First-principles data

r²SCAN gives LaDyNi$_{4}$Ga$_{2}$ [P$\bar{6}$m2] a mean density of states in a window of roughly ±0.2 eV centred on E$_{F}$ of 1.241 states/eV per atom, a spin polarisation of the electronic states near the Fermi level of -53.12 % and a largest local spin magnetic moment μ$_{spin}$ of 4.827 Bohr magnetons. optB88-vdW gives Sc$_{2}$AuTl [P4/mmm] a volume of 21.4 Å³/atom. PET-OMat-S+D3(BJ) (machine-learned potential) predicts that Be$_{4}$ZnSe$_{5}$ [I$\bar{4}$m2] has a Voigt–Reuss–Hill shear modulus of 47.55 GPa, a VRH-averaged elastic modulus E of 118.2 GPa, a C$_{11}$ of 148.4 GPa, a C$_{12}$ of 25.33 GPa, a C$_{13}$ of 54.67 GPa and a C$_{33}$ of 124.2 GPa. HSE predicts that beta-Mn2V2O7 [C2/m] (-2.4% biaxial strain in the (001) plane) has a largest local spin magnetic moment μ$_{spin}$ of 4.351 Bohr magnetons, an E(ε) − E(0) of 4.738 meV atom⁻¹ and an average of the two in-plane principal stresses (tension taken as positive) of -2.446 GPa. Experiment gives unstrained Mn2V2O7 (alpha, triclinic, P-1) an ordered moment of 5.19 μB (single crystal, for Mn, 4 K, single-crystal neutron diffraction refinement).